W2ZnO4 (Fd-3m), -1.5% biaxial strain in the (111) plane
functional: r2SCAN
electronic density of states near the Fermi level (within about 0.4 eV): 0.395 states/eV per atom
strain energy: 1.096 meV/atom
mean biaxial stress (tension positive): -0.877 GPa

GaAl2N3 (Immm), -2.4% uniaxial strain along [010], other dimensions held
functional: MN12-SX
computed minimum direct band gap: 4.737 eV
measured: GaAl2N3 (alloy, P63mc): band gap 4.87 eV (film, optical transmittance and reflectance)